Calculations on 33R-carborundum (+1.5% (0001) biaxial strain) with r2SCAN yield an a of 3.125 Å, a unit-cell edge length c of 82.88 Å, a ρ of 3.136 g/cm3, a mean nearest-neighbour distance of 1.893 Å, a shortest bond length from C to its first coordination sphere of 1.890 Å and a maximum first-shell C–neighbour separation r$_{max}$ of 1.909 Å. When unstrained SiC (33R, R3m) is measured, a = 3.08, c = 83.1 Å. When unstrained SiC (4H, P63mc) is measured, the density is 3.22 g/cm³ (298 K, from lattice parameters).

With r2SCAN, we obtain for Mg2SnZnO4 (Pmm2) a frequency of the lowest Γ-point optical mode (negative values denote imaginary frequencies) of 97.97 cm-1, an orientationally averaged electronic relative permittivity ε$_r$,∞ of 5.233 and an orientationally averaged refractive index in the long-wavelength limit of 2.288.

With HSE06, we obtain for Sn3S2BrCl (Cm) a calculated bandgap of 1.2 eV.

With N12, we obtain for ordered MgSe$_{0.25}$Te$_{0.75}$ (R3m) (in the Mg$_4$STe$_3$ lattice) an orientationally averaged electronic relative permittivity ε$_r$,∞ of 5.380, an orientationally averaged refractive index in the long-wavelength limit of 2.319 and a birefringence Δn (n$_e$ − n$_o$) of -0.002.

Calculations on C3S (Ca$_3$SiO$_5$) (P$\bar{4}$3m) with PBEsol yield a V/N of 13 Å³ per atom. In experiments on Ca3SiO5 (Cm), the volume is 13.36 Å³/atom (diffraction).

With HSEsol, we obtain for Fe8Co2GaSn (I4/mmm) a net spin moment of 2.2 Bohr magnetons per atom.

With r2SCAN+rVV10+SOC, we obtain for SbS2 (C2/m) (+1% biaxial strain in the (001) plane) a total energy per atom referenced to zero strain of 1.332 meV atom⁻¹ and a mean in-plane normal stress in the tension-positive convention of 0.899 GPa.

With PET-OMat-S (machine-learned potential), we obtain for AgTi4 (I4/mmm) (+1.5% shear strain between [100] and [001]) (remark: without LO-TO splitting) an ω$_{max}$(Γ) of 252 cm-1.